CoCl₂ in P3̄m1 by hybrid DFT (HSE06) => calculated direct band gap 4.20 eV [experiment: CoCl2 (R-3m): optical gap = 3.35 eV (single crystal, charge-transfer absorption edge)]
Lu₂TeO₆ in P4₂/mnm by r2SCAN+rVV10 => calculated direct band gap 3.51 eV
BeCl₂ in I4̄3m by r2SCAN0 => calculated direct band gap 9.24 eV, D_calc 0.84 g/cm^3, formation energy ΔE_cp relative to the most competing phases 9 meV atom⁻¹ [experiment: BeCl2 (orthorhombic, Ibam): density = 1.9 g/cm³]
BaAl₂TeSe₃ in Aem2 by HSEsol => calculated direct band gap 3.41 eV, D_calc 4.45 g/cm^3